Within r²SCAN+rVV10, orthorhombic ordered AlSb0.2As0.8 (No. 44) is found to have an effective mass of electrons of 0.34 mₑ.
monoclinic Li3Ti4(N3)N6 (No. 12) was studied in r²SCAN+D4, where its heat of formation equals -1.29 eV atom⁻¹.
2H-cadmium iodide (No. 164) was studied in r²SCAN+rVV10, where its magnetic moment per atom equals 0.00 Bohr magnetons per atom.
Within DFT-r2SCAN, monoclinic sodium bismuth sulfide (No. 15) is found to have a ρ_calc of 5.08 g cm⁻³, an energy above the lowest-energy combination of other phases of 18 meV per atom and a cohesion energy of 3.18 eV atom⁻¹.
Within r²SCAN+rVV10, gallium beta-alumina (GaAl11O17) is found to have an atomic volume of 10.6 A^3/atom.
Experiment gives BiSBr (Pnma) a highest zone-centre phonon of 286.7 cm⁻¹ (Raman spectroscopy). orthorhombic bismuth sulfobromide (No. 62) was studied in PBEsol, harmonic, where its PBEsol frequency of the lowest zone-center optical mode (imaginary given as negative) equals 25 cm⁻¹, its highest Γ-point phonon frequency without LO-TO splitting (PBEsol) equals 273 cm⁻¹, its PBEsol frequency of the softest cell-doubling mode (negative values denote imaginary modes) equals 16 cm⁻¹, its largest imaginary phonon frequency from PBEsol (shown as negative, 0 if none) equals 0 cm⁻¹, its upper edge of the PBEsol phonon spectrum equals 278 cm⁻¹ and its ⟨ω_ph⟩ from PBEsol equals 127 cm⁻¹.
Within DFT-r2SCAN, tetragonal BaIn2Te4 (No. 97) is found to have an atomic volume of 38.6 A^3/atom.
Within DFT-r2SCAN, K2Na2BeP2 (R-3m) is found to have a magnetic moment per atom of 0.00 Bohr magnetons per atom.
Within DFT-r2SCAN, trigonal LiAgB2 (No. 156) is found to have a magnetic moment per atom of 0.00 Bohr magnetons per atom.
Within r²SCAN, of the electrons alone, at long wavelengths, tetragonal MgGa2Te4 (No. 82) is found to have a refractive index n of 2.752 and a linear birefringence of 0.085.
Within r²SCAN+rVV10, monoclinic Li2AlCl5 (No. 4) is found to have a static dielectric constant ε_0 of 4.1.
rhombohedral barium cerate (No. 167) was studied in DFT-r2SCAN, where its optical dielectric constant calculated with r2SCAN equals 4.92.